VFeCoNi in Pmmm, orthorhombic, on the lattice of VFeCoAg by DFT-PBEsol (remark: doubtful) → orbital moment of the most magnetic element 0.058 μB
CaPdO3 in P63/mmc, hexagonal by DFT-PBEsol → volume 12.5 Å³/atom
AlB6Sb7 in R3, rhombohedral by TASK → electron effective mass 0.29 m_e
Ba2SnAsBi in Cmc21, orthorhombic by DFT (r2SCAN) → density 5.958 g/cm³, mean distance to the nearest neighbour 3.073 Å, lattice constant a 4.598 Å, lattice constant b 21.53 Å, lattice constant c 7.625 Å, mean distance from the Sn site to its 2 nearest neighbours 2.825 Å
Pt7Ni2 in P-31m, trigonal, spins ferromagnetic by DFT (LDA) → magnetic moment 0.28 μB/atom
CsPo in Pbam, orthorhombic by hybrid DFT (HSE06) (remark: doubtful: it includes the strain energy of another functional's geometry) → formation energy -0.88 eV/atom
MnNiSi in P63/mmc, hexagonal by hybrid DFT (HSE06) → magnetic moment 1.34 μB/atom [measured: MnNiSi (Pnma): net moment = 0.873 μB/atom]
TaSn3Se8 in P-3m1, on the lattice of TaSn3S8 by HSE06+D3(BJ) → calculated band gap 0.00 eV
NiAg8In5 in Amm2, orthorhombic, -1.5% biaxial strain in the (001) plane, other dimensions held by DFT-PBEsol → density of states within about 0.4 eV of the Fermi level 0.323 states/eV per atom, energy relative to the unstrained cell 5.997 meV/atom, mean in-plane stress, positive in tension -3.760 GPa
LiCoSi2O6 in R3, rhombohedral by DFT (r2SCAN) (remark: doubtful) → hole mass (harmonic mean over directions) 4.920 m_e
magnesium telluride in P42/mnm, tetragonal by PET-OMat-S (machine-learned potential) → volume 36.1 Å³/atom [measured: MgTe (P63mc): volume = 33.00 Å³/atom (diffraction)]
Co2Ag2CuIr in C2/m, monoclinic by optPBE-vdW → magnetic moment 0.68 μB/atom
CaCuFeP2 in I-4m2 by vdW-DF2 (remark: not the ground state; doubtful: it relaxed to a cell whose proportions differ from the given one's by over 8%) → volume 17.6 Å³/atom
PbFI, sheet, +2% uniaxial strain in its plane, at right angles to a shortest lattice vector by N12-SX → electron affinity 3.80 eV
Rb2Pb2AsP in R3m, rhombohedral, on the lattice of Cs2Pb2AsP by DFT (r2SCAN) → calculated smallest direct gap 0.744 eV
NbW4Mo2 in Cm, monoclinic by DFT-PBEsol → volume 15.8 Å³/atom
NbIr2 in Fd-3m, cubic by hybrid DFT (HSE06) → volume 15.7 Å³/atom
Ru2Ni3Al3Si2 in Amm2, orthorhombic, +1% biaxial strain in the (001) plane by hybrid DFT (HSE06) → calculated band gap 0.00 eV
β-vanadium pentoxide, +2% biaxial strain in the (001) plane, other dimensions held by vdW-DF-C09 → hole mass (harmonic mean over directions) 2.256 m_e
PuIn2 in P6/mmm, hexagonal by hybrid DFT (HSE06) (remark: not the ground state; doubtful: it relaxed to a cell whose proportions differ from the given one's by over 8%) → density of states within about 0.2 eV of the Fermi level 0.637 states/eV per atom, spin polarisation near the Fermi level 16.60 %, largest spin moment on one atom 5.362 μB
Ti5NbCu6 in Immm, orthorhombic by DFT-PBEsol → density of states within about 0.4 eV of the Fermi level 1.004 states/eV per atom
Mg2HgZn2S5 in I-4m2, tetragonal by DFT (r2SCAN) → formation energy -1.08 eV/atom
La3Ru2Sn3 in C2/m, monoclinic by DFT (r2SCAN) → volume 26.1 Å³/atom
RbZnSeH in R-3m, rhombohedral by DFT-PBEsol → electron effective mass 0.18 m_e